Simulation summary

NaTaF₆ (sodium hexafluorotantalate) in P4₂/mcm was studied in PET-MAD-S 1.6 (machine-learned potential), where its average volume per atom equals 13.7 Å³/atom.
Within hybrid DFT (HSE06), MgZrPdZn in F4̄3m is found to have an average volume per atom of 17.4 Å³/atom.
Zr₄SeS₅Te₂ in P1 was studied in DFT-LDA (remark: doubtful: it includes the strain energy of another functional's geometry), where its enthalpy of formation equals -1.50 eV/atom.
Within MS0, PoSe3 in Im-3m (+2.25% biaxial strain in the (001) plane) (remark: doubtful: the k-mesh, or the interpolation on it, may be too coarse) is found to have an electronic density of states near the Fermi level (within about 0.2 eV) of 0.592 states/eV per atom and an average Fermi velocity of 12.16 10⁵ m/s.
Within DFT (r2SCAN), V₇Cr₆ in R3̄m is found to have an average volume per atom of 12.7 Å³/atom.
cubic cesium cadmium trichloride in Pm3̄m was studied in MACE-MPA-0 (machine-learned potential) (remark: without LO-TO splitting), where its highest optical phonon frequency at Γ equals 198 cm-1.
Within rVV10, C₁₈H₁₈Cl₂N₂O₂ in P1̄ (biaxially strained by -2% in the (010) plane) (remark: doubtful) is found to have a CBM effective mass of 2.65 m_e.
YHfPt2 in P4/mmm was studied in DFT-LDA (remark: doubtful), where its electronic density of states near the Fermi level (within about 0.2 eV) equals 0.740 states/eV per atom.
Pd₉NiIn₂ in P4/mmm was studied in PET-OMat-S (machine-learned potential), where its elastic tensor component C44 equals 66.13 GPa, its Poisson's ratio from the Hill-averaged bulk and shear moduli equals 0.378, its polycrystalline longitudinal sound velocity equals 4.269 km/s, its polycrystalline shear wave velocity equals 1.890 km/s and its Debye temperature from elastic constants equals 253.5 K.
YAgSe₂ in C2/m (biaxially strained by -1.5% in the (100) plane) was studied in DFT (PBEsol), where its direction-averaged hole mass mh (harmonic mean) equals 0.314 m_e, its strain energy per atom equals 3.498 meV per atom and its mean in-plane stress σ∥ (positive = tensile) equals -1.389 GPa.
AgC₄N₃ (silver(I) tricyanomethanide) in Ima2 was studied in LC-ωPBE, where its calculated electronic band gap equals 9.99 eV.
Within TASK, MnTiBr₆ in R3̄ is found to have a net spin moment of 0.62 Bohr magnetons per atom.
As measured, unstrained Mg2Si (cubic, Fm-3m) has a band gap of 0.77 eV. Within HSE06@PBE, Mg₂Si (dimagnesium silicide) in Fm3̄m (under uniaxial strain of +2.4% in the [111] direction, other dimensions fixed) is found to have a calculated electronic band gap of 0.55 eV.
RbKAgSb in P6̄m2 was studied in SevenNet-l3i5 (machine-learned potential), where its enthalpy of formation equals -0.32 eV/atom.
In experiments on unstrained SnS (orthorhombic), the refractive index is 3.6 (single crystal, infrared, extrapolated to zero wavelength, excluding lattice and free-carrier parts, infrared reflection). Within r2SCAN+rVV10, beta-stannous sulfide in Cmcm (+0.8% uniaxial strain parallel to [010]) is found to have a strong-absorption edge at α = 10 × 10⁴ cm⁻¹ of 1.476 eV, a reflectivity R(λ = 589 nm) of 48.76 %, a n(589 nm) of 5.072, a k (589 nm) of 1.649, a n(193 nm) of 1.265 and a k (193 nm) of 2.106.
Experimentally, Si (Fd-3m) has a volume of 20.02 Å³/atom (298 K, diffraction). Si in P42/mnm was studied in SCC-DFTB (tight binding), where its average volume per atom equals 23.2 Å³/atom.